Computed values

Task: estimate the r2SCAN+D3(BJ) result for TiSe2 (P63mc) (at 2 GPa).
Answer: volume 21 Å³/atom
In experiments on TiSe2 (P-3m1) at ambient pressure, the volume is 21.60 Å³/atom (diffraction).

Task: estimate the r²SCAN result for GaS (P63/mmc) (started as wurtzite).
Answer: volume 21 Å³/atom

Q: What does GGA-PBEsol give for ZrNbSi2Sb2 (P4mm)?
A: The density of states within about 0.2 eV of the Fermi level is 0.275 states/eV per atom, the shear modulus (Hill average) is 98.28 GPa, the Young's modulus (Hill average) is 236.0 GPa, the elastic constant C11 is 224.7 GPa, the elastic constant C12 is 79.55 GPa and the elastic constant C13 is 83.48 GPa.

Task: estimate the r2SCAN+rVV10 result for Ta$_{5}$WMn$_{4}$ (P4/mmm).
Answer: density of states within about 0.2 eV of the Fermi level 0.460 states/eV per atom

Q: What does PET-OMAD-S (machine-learned potential) give for AgIn$_{8}$ (I4/mmm)?
A: The elastic constant C11 is 56.07 GPa, the elastic constant C12 is 37.27 GPa, the elastic constant C13 is 43.43 GPa, the elastic constant C33 is 49.81 GPa and the elastic constant C44 is 10.18 GPa.

Q: What does HSE06 give for Zr$_{4}$PSe$_{5}$ (C2/m) (+0.8% biaxial strain in the (001) plane)?
A: The calculated band gap is 0.0 eV.

Q: What does PET-OMat-S (machine-learned potential) give for Nb$_{6}$CrOsRu$_{4}$ (Immm)?
A: The shear modulus (Hill average) is 51.97 GPa, the Young's modulus (Hill average) is 144.7 GPa, the Poisson's ratio (Hill average) is 0.392, the longitudinal speed of sound in a polycrystal is 5.296 km/s, the transverse speed of sound in a polycrystal is 2.231 km/s and the elastic Debye temperature is 298.3 K.

Task: estimate the r²SCAN result for AuSbTe$_{2}$ (Cmmm).
Answer: volume 27 Å³/atom

Task: estimate the GGA-PBEsol result for AgCu (P4/mmm).
Answer: elastic Debye temperature 286.9 K

Task: estimate the WC result for V (Pm-3n).
Answer: density of states within about 0.2 eV of the Fermi level 1.390 states/eV per atom

Q: What does GGA-PBEsol give for RuNiCuAl (P4mm) (remark: doubtful)?
A: The lattice constant c is 6.534 Å.

Task: estimate the r2SCAN+D3(BJ) result for Sn2TiS4Se2 (P3m1) (remark: doubtful).
Answer: electron effective mass 0.52 m_e

Task: estimate the HSE06 result for K$_{2}$Li$_{2}$HfS$_{4}$ (C2/m) (on the lattice of K2Li2HfSe4).
Answer: mean distance to the nearest neighbour 2.637 Å and mean distance from the S site to its first shell of neighbours 2.538 Å

Task: estimate the GGA-PBEsol result for wurtzite CdS (P6$_{3}$mc) (-1% biaxial strain in the (10-10) plane) (remark: doubtful).
Answer: static dielectric constant 10
Measurements on unstrained CdS (P63mc) find a static permittivity of 9.53 (300 K, for longitudinal acoustic mode).

Task: estimate the HSE06 result for PbVO$_{2}$H (P4/mmm).
Answer: magnetic moment 0.0 μB/atom

Task: estimate the HSE12s+SOC result for Sr$_{10}$N$_{4}$SeS$_{3}$ (P1).
Answer: calculated band gap 1.6 eV

Task: estimate the GGA-PBEsol result for Sn3Cu2AgS8 (R-3m).
Answer: volume 21 Å³/atom

Q: What does PBEsol+DMFT give for LaCuNb2O7Cl (P4/mmm)?
A: The largest lasting moment of a d shell in the paramagnet is 0.860 μB and the largest instantaneous moment of a d shell is 0.945 μB.

Q: What does r²SCAN give for Ti$_{3}$MoC$_{3}$N (R3m)?
A: The lattice constant a is 3.043 Å, the lattice constant c is 29.91 Å, the density is 6.013 g/cm³, the mean distance to the nearest neighbour is 2.144 Å, the shortest distance from C to its first shell of neighbours is 2.122 Å and the longest distance from C to its first shell of neighbours is 2.170 Å.

Task: estimate the LDA result for InAl$_{3}$S$_{4}$ (P6$_{3}$mc) (+3% biaxial strain in the (0001) plane, other dimensions held).
Answer: calculated band gap 1.2 eV

Task: estimate the GGA-PBEsol result for Mn$_{4}$GaGe$_{3}$ (R3) (+3.6% biaxial strain in the (10-10) plane).
Answer: lattice constant c 8.512 Å, density 7.883 g/cm³, mean distance to the nearest neighbour 2.408 Å, shortest distance from Ge to its first shell of neighbours 2.357 Å, longest distance from Ge to its first shell of neighbours 3.042 Å and strain normal to the (10-10) plane -2.607 %

Task: estimate the GGA-PBEsol result for Sn$_{2}$Si$_{4}$C$_{5}$Ge (Pmm2).
Answer: lowest optical phonon at the zone centre (negative if imaginary) 95.70 cm⁻¹

Q: What does GGA-PBEsol give for Au3Ge (I4/mcm) (at 9 GPa)?
A: The density of states within about 0.4 eV of the Fermi level is 0.372 states/eV per atom.

Q: What does PBEsol+DMFT give for CrN (I4/mmm) (+2% biaxial strain in the (110) plane, other dimensions held)?
A: The calculated band gap is 0.3 eV.